Formula, Space group, System, Theory, Remark, top zone-centre optical mode [1/cm], experiment
Sc2GeTe, P63/mmc, +1.2% uniaxial strain along [11-20], MACE-MPA-0 (machine-learned potential), without LO-TO splitting, 245, -
YBiO2I2, P4mm, +3% biaxial strain in the (001) plane, rVV10, without LO-TO splitting, 418, -
Heusler Co2MnGa, -, "+2% biaxial strain in the (111) plane, other dimensions held", PBEsol, without LO-TO splitting, 264, "Co2MnGa (Fm-3m): highest zone-centre phonon 260 cm⁻¹ (film, room-temperature infrared reflectance and transmittance)"
RbInTe2, I4/mcm, -, r2SCAN, without LO-TO splitting, 185, -
Rb3NbSe4, I-43m, -, PBEsol, without LO-TO splitting, 306, -
GeBiTe3, R-3, +4.5% uniaxial strain along [1-100], HSE06+D3(BJ), without LO-TO splitting, 302, -
CaMg2P2, P-3m1, -, LDA, without LO-TO splitting, 341, -
L12 Pt3Ag, Pm-3m, +1.6% uniaxial strain along [001], rVV10, without LO-TO splitting, 188, -